phonons alone in r2SCAN, at 300 K predicts that NbVP (space group Pnma) has a mean free path of electrons at 300 K of 3.3 nm and a phonon-limited resistivity at 300 K of 37.74 μΩ cm. phonons alone in r2SCAN, at 300 K predicts that Ti₂InN MAX phase has a mean free path of electrons at 300 K of 6.5 nm and a phonon-limited resistivity at 300 K of 33.76 μΩ cm. phonons alone in PBEsol, at 300 K gives Ti₂Ag (space group I4/mmm) a mean free path of electrons at 300 K of 6.4 nm. phonons alone in PBEsol, at 300 K predicts that NiAs-type ScTe has a mean free path of electrons at 300 K of 4.2 nm. phonons alone in PBEsol, at 300 K gives BaAg₄Al₆ (space group P-6m2) a mean free path of electrons at 300 K of 12.8 nm. phonons alone in PBEsol, at 300 K gives V₂AlC MAX phase a mean free path of electrons at 300 K of 8.1 nm. phonons alone in r2SCAN, at 300 K gives LaNiGe2 (space group Cmcm) a mean free path of electrons at 300 K of 6.5 nm and a phonon-limited resistivity at 300 K of 25.36 μΩ cm. phonons alone in PBEsol, at 300 K predicts that Cu₆ZnGe (space group P-6m2) has a mean free path of electrons at 300 K of 14.2 nm. phonons alone in PBEsol, at 300 K gives ScPdZn (space group Cmcm) a mean free path of electrons at 300 K of 7.9 nm. the Boltzmann equation for a metal (on r2SCAN's electron-phonon coupling, with PBEsol's spin-orbit correction) predicts that Pt4Au5 (space group I4/mmm) has a mean free path of electrons at 300 K of 15.9 nm, a phonon-limited resistivity at 300 K of 7.73 μΩ cm, a resistivity at 300 K of a square wire 8 nm wide in r2SCAN, with any correction for spin-orbit coupling of 21.2 μΩ cm, a Drude lifetime of the electrons at 300 K in r2SCAN, with any correction for spin-orbit coupling of 24.0 fs, a ratio of the highest to the lowest resistivity by direction in r2SCAN, with any correction for spin-orbit coupling of 1.14 and a phonon-limited resistivity at 300 K along the best direction in r2SCAN, with any correction for spin-orbit coupling of 7.12 μΩ cm. phonons alone in PBEsol, at 300 K gives CrB-type VB (space group Cmcm) a mean free path of electrons at 300 K of 15.4 nm. phonons alone in PBEsol, at 300 K predicts that RbAu3Sn4 (space group P4/mmm) has a mean free path of electrons at 300 K of 7.0 nm. phonons alone in r2SCAN, at 300 K gives Y₄PtAg₃ (space group P4/mmm) a mean free path of electrons at 300 K of 5.65 nm. the Boltzmann equation for a metal (on r2SCAN's electron-phonon coupling, with PBEsol's spin-orbit correction) gives La₃PbN (space group Pm-3m) a mean free path of electrons at 300 K of 3.8 nm, a phonon-limited resistivity at 300 K of 44.09 μΩ cm, a resistivity at 300 K of a square wire 8 nm wide in r2SCAN, with any correction for spin-orbit coupling of 56.5 μΩ cm, a Drude lifetime of the electrons at 300 K in r2SCAN, with any correction for spin-orbit coupling of 7.0 fs, a ratio of the highest to the lowest resistivity by direction in r2SCAN, with any correction for spin-orbit coupling of 1.00 and a phonon-limited resistivity at 300 K along the best direction in r2SCAN, with any correction for spin-orbit coupling of 44.09 μΩ cm. the Boltzmann equation for a metal (on r2SCAN's electron-phonon coupling, with PBEsol's spin-orbit correction) gives Y₃Te₄ (space group Cmmm) a mean free path of electrons at 300 K of 10.1 nm, a phonon-limited resistivity at 300 K of 33.11 μΩ cm, a resistivity at 300 K of a square wire 8 nm wide in r2SCAN, with any correction for spin-orbit coupling of 60.1 μΩ cm, a Drude lifetime of the electrons at 300 K in r2SCAN, with any correction for spin-orbit coupling of 14.1 fs, a ratio of the highest to the lowest resistivity by direction in r2SCAN, with any correction for spin-orbit coupling of 1.05 and a phonon-limited resistivity at 300 K along the best direction in r2SCAN, with any correction for spin-orbit coupling of 32.29 μΩ cm. phonons alone in PBEsol, at 300 K predicts that B27 TiSi has a mean free path of electrons at 300 K of 16.2 nm. phonons alone in PBEsol, at 300 K predicts that filled Re3B-type V₃PN has a mean free path of electrons at 300 K of 1.7 nm. the Boltzmann equation for a metal (on r2SCAN's electron-phonon coupling, with PBEsol's spin-orbit correction) predicts that ScHf₃N₄ (space group Pm-3m) has a mean free path of electrons at 300 K of 6.5 nm, a phonon-limited resistivity at 300 K of 12.71 μΩ cm, a resistivity at 300 K of a square wire 8 nm wide in r2SCAN, with any correction for spin-orbit coupling of 20.0 μΩ cm, a Drude lifetime of the electrons at 300 K in r2SCAN, with any correction for spin-orbit coupling of 6.0 fs, a ratio of the highest to the lowest resistivity by direction in r2SCAN, with any correction for spin-orbit coupling of 1.00 and a phonon-limited resistivity at 300 K along the best direction in r2SCAN, with any correction for spin-orbit coupling of 12.71 μΩ cm. phonons alone in PBEsol, at 300 K gives cubic TiC a mean free path of electrons at 300 K of 22.2 nm. phonons alone in r2SCAN, at 300 K gives Ti₂HgN (space group P6₃/mmc) a mean free path of electrons at 300 K of 8.2 nm. phonons alone in PBEsol, at 300 K predicts that L12 LaPd₃ has a mean free path of electrons at 300 K of 25.8 nm. the Boltzmann equation for a metal (on r2SCAN's electron-phonon coupling, with PBEsol's spin-orbit correction) gives Cu₄Au₅ (space group I4/mmm) a mean free path of electrons at 300 K of 19.9 nm, a phonon-limited resistivity at 300 K of 6.01 μΩ cm, a resistivity at 300 K of a square wire 8 nm wide in r2SCAN, with any correction for spin-orbit coupling of 20.8 μΩ cm, a Drude lifetime of the electrons at 300 K in r2SCAN, with any correction for spin-orbit coupling of 18.8 fs, a ratio of the highest to the lowest resistivity by direction in r2SCAN, with any correction for spin-orbit coupling of 1.03 and a phonon-limited resistivity at 300 K along the best direction in r2SCAN, with any correction for spin-orbit coupling of 5.88 μΩ cm. the Boltzmann equation for a metal (on r2SCAN's electron-phonon coupling, with PBEsol's spin-orbit correction) gives Nb3Sb (space group Pm-3n) a mean free path of electrons at 300 K of 5.0 nm, a phonon-limited resistivity at 300 K of 74.01 μΩ cm, a resistivity at 300 K of a square wire 8 nm wide in r2SCAN, with any correction for spin-orbit coupling of 103.7 μΩ cm, a Drude lifetime of the electrons at 300 K in r2SCAN, with any correction for spin-orbit coupling of 12.7 fs, a ratio of the highest to the lowest resistivity by direction in r2SCAN, with any correction for spin-orbit coupling of 1.00 and a phonon-limited resistivity at 300 K along the best direction in r2SCAN, with any correction for spin-orbit coupling of 74.01 μΩ cm. In experiments on it, the resistivity is 70 μΩ cm (single crystal, 295 K, spot-welded leads). phonons alone in PBEsol, at 300 K predicts that Sc₃GaN₂ (space group P6₃/mmc) has a mean free path of electrons at 300 K of 6.7 nm.